Simulation summary

1. C7H8S (P2_1, no. 4), biaxial ε_∥ = +1.2%, (010) plane: HSE06+D3(BJ) calculated band gap 4.68 eV
2. K2NaSnOF5 (I4mm, no. 107): SCAN+rVV10 calculated band gap 3.44 eV
3. Mg2Ni2Si3 (C2/m, no. 12), pressure: 2 GPa: r2SCAN calculated band gap 0.00 eV
4. gallium orthotantalate (P1, no. 1): revPBE0 calculated band gap 5.29 eV; vs experiment: GaTaO4 (P2/c): band gap 4.61 eV (powder, diffuse reflectance)
5. Li2ReI6 (P-31m, no. 162): PBEsol+SOC (remark: not the ground state) calculated band gap 0.27 eV
6. GeSn6C (R3m): MS-PBEl calculated band gap 0.00 eV
7. W2CoPt2Si4 (P3m1, no. 156): sX-LDA calculated band gap 0.00 eV
8. Hf3Pt5 (Pbam, no. 55), in the unit cell of Hf3Rh5: r2SCAN+rVV10 calculated band gap 0.00 eV
9. Y3CoAl3Si2 (P-62m, no. 189), +1.5% [0001]/[1-100] shear strain: rVV10 calculated band gap 0.00 eV
10. body-centered cubic strontium, biaxial ε_∥ = +0.75%, (111) plane: r2SCAN calculated band gap 0.00 eV; vs experiment: unstrained Sr (Fm-3m): band gap 0 eV (a metal, no gap)
11. C4H12CuN2O4 (P2_1/c, no. 14): HSE06+D3 calculated band gap 3.92 eV
12. Zn2AgGaSe4 (Amm2, no. 38): SCAN calculated band gap 0.00 eV
13. Co3N (P6322), +1.6% biaxial strain in the (10-10) plane, other dimensions held: HSEsol calculated band gap 0.00 eV
14. VCr2CoRh4 (I4/mmm, no. 139), pressure: 6 GPa: PBEsol+DMFT calculated band gap 0.00 eV
15. Li5Ir6Al (Immm, no. 71): PBEsol calculated band gap 0.00 eV
16. powellite (calcium molybdenum oxide): HSEsol calculated band gap 4.99 eV; vs experiment: band gap 3.87 eV (powder, optical band gap)
17. CoPt2Ge4 (C2/m, no. 12): r2SCAN calculated band gap 0.00 eV
18. Sc2CoGa2 (Amm2, no. 38): r2SCAN calculated band gap 0.00 eV
19. monoclinic Cu2SiS3 (Cc, no. 9), biaxial ε_∥ = -1.5%, (001) plane: HSE12 calculated band gap 2.89 eV; vs experiment: unstrained Cu2SiS3 (Cc): band gap 2.56 eV (powder)
20. Cu2HgSnS4 (I-42m, no. 121): HSE06 calculated band gap 0.75 eV; vs experiment: band gap 0.9 eV (powder, diffuse reflectance)
21. pyrite-type plumbic oxide, +1% strain applied along the [111] axis: GAM calculated band gap 0.00 eV; vs experiment: unstrained PbO2 (β, P42/mnm): optical gap 1.7 eV
22. MnIr3Al2 (P-3m1), at 5 GPa: r2SCAN calculated band gap 0.00 eV
23. Sc8Si2N2Se3S (C2/m, no. 12): BEEF-vdW calculated band gap 0.00 eV
24. C10H8N2Se2 (P2_1/c, no. 14): MS0 calculated band gap 2.63 eV
25. LiNbRuSi (F-43m, no. 216): evGW0@r2SCAN calculated band gap 0.45 eV
26. diantimony trioxide (Cmcm, no. 63): optB88-vdW (remark: doubtful: it relaxed to a cell whose proportions differ from the given one's by over 8%) calculated band gap 0.56 eV; vs experiment: Sb2O3 (phase not stated): band gap 4.2 eV
27. Zr6GeBi2 (P-62m, no. 189), P-62m ordering, 42% unlike pairs: HSE06 calculated band gap 0.00 eV
28. arsenopyrite-type FeAsSe: TASK calculated band gap 0.70 eV; vs experiment: band gap 0.6 eV (arsenopyrite type, ceramic, thermal gap, from data at 600-900 K, resistivity versus temperature)
29. Tl2SeCl4Br2 (I4/mmm, no. 139), biaxial ε_∥ = -1.5%, (001) plane: PBEsol calculated band gap 1.91 eV
30. LiNbO3-type zinc tin trioxide (R3c, no. 161), biaxial ε_∥ = +0.75%, (11-20) plane: PBE0 calculated band gap 3.75 eV; vs experiment: unstrained ZnSnO3 (R3c): band gap 3.4 eV
31. Sn4Cd4SeSTe6 (P-1, no. 2): PBEsol calculated band gap 0.00 eV
32. LuBiO4 (I4_1/a, no. 88): HSE06 calculated band gap 2.49 eV